Computed values

Formula & Symmetry & System & Theory & Remark & Result & experiment \\
\hline
3R-molybdenum(IV) selenide & - & ultrathin sheet, 2 monolayers & LDA & doubtful & me* 0.71 m_0 & - \\
B2 AuMg & Pm-3m & (110) surface, 18.4 Å film & PBE+D3(BJ) & - & D(E) averaged from about 0.2 eV below to about 0.2 eV above EF 0.324 states/eV per atom & - \\
rhombohedral antimony(III) iodide & R-3, No. 148 & - & rev-vdW-DF2 & - & average volume per atom 41.6 Å³/atom & volume 42.20 Å³/atom (diffraction) \\
Al1 Ga1 In4 N6 & P3m1, No. 156 & substitutional oxygen impurity at the nitrogen site (ON) (site 4 of 6), 1 out of 18 & MACE-MPA-0+D3(BJ) (machine-learned potential) & - & substitutional energy -2.73 eV & - \\
Ir1 O4 Ru1 & Cmmm, No. 65 & substitutional chlorine impurity at the oxygen site (ClO) (next to 2 Ir and 1 Ru), -1.5% (100) epitaxial strain ({110} in tetragonal indexing), dopant fraction 1/16 & GGA-PBEsol & - & substitutional energy 2.99 eV & - \\
PtCoOSe & R3m & (11-20) surface, 4.7 Å film & GGA-PBE & - & work function 5.02 eV & - \\
InAl2N3 & P3m1 & (11-20) surface, 4.9 Å film & PBE+D3 & - & calculated min. direct gap 0.815 eV & - \\
Cr2GaC MAX phase & P63/mmc & neutral C vacancy, 32-atom cell, from the pure elements & r²SCAN & doubtful: it includes the strain energy of another functional's geometry & E_form 0.77 eV & - \\
Bi2 Se1 Te2 & R-3m, No. 166 & ultrathin sheet, 1L & LDA & - & cleavage energy Ecl 0.29 J m⁻² & - \\
Fe & Fm-3m & (110) surface, 8.4 Å film & EAM (force field) & - & surface energy γ 2.38 J m⁻² & Fe (phase not stated): mean surface energy 2.1 J/m² (generally measured just below melting point) \\
Co1 Pt1 Si4(101) & P4/mmm, No. 123 & slab thickness = 12.8 Å & GGA-PBEsol & - & average nearest-neighbor distance 2.330 Å; z_max − z_min of the slab's atomic positions 11.10 Å; shortest interatomic distance 2.269 Å & - \\
15R-ZnS & R3m & - & GGA-PBEsol & - & lattice constant a 3.785 Å; unit-cell parameter c 46.45 Å; mass density 4.210 g/cm^3; average nearest-neighbor distance 2.319 Å; shortest interatomic distance 2.318 Å & a = 3.82, c = 46.8 Å (15R, hexagonal axes); ZnS (phase not stated): density 3980 kg/m³, or 3.98 g/cm³ (298 K) \\
C1 In2 S1 & P3m1, No. 156 & substitutional titanium impurity at the indium site (TiIn) (4-fold site), +1% biaxial strain in the (0001) plane (indexed on the ordered cell), 1 in 18 & GGA-PBE & doubtful: it includes the strain energy of another functional's geometry & substitutional energy -1.03 eV & - \\
zinc-blende aluminium nitride(110) & - & slab thickness = 6.2 Å & GGA-PBEsol & - & IP 5.80 eV & AlN (P63mc): ionisation energy 9.5 eV (air-exposed epitaxial film, unchanged after sputter and anneal, synchrotron ARUPS) \\
ordered MoS1.5Se0.5 & P21/m, No. 11 & - & r2SCAN+D3(BJ) & - & lattice constant a 5.541 Å; unit cell dimension b 3.201 Å; unit-cell parameter c 12.55 Å; cell angle beta (conventional cell) 90.46 ° & - \\
chalcopyrite lithium indium ditelluride & - & neutral lithium antisite on the indium site (LiIn), 32-atom cell, chemical potentials of the pure elements & GGA-PBEsol & doubtful & E_form 1.28 eV & - \\